Simulation summary

formula & symmetry & method & Fe spin magnetic moment ms [μ_B] & O spin magnetic moment ms [μ_B] & observed \\
\hline
Fe₄Bi₂O₉ & Pbam & r²SCAN+U & 3.95 & 0.18 & ordered moment 3.52 μB (single crystal, for Fe, 15 K, single-crystal neutron diffraction) \\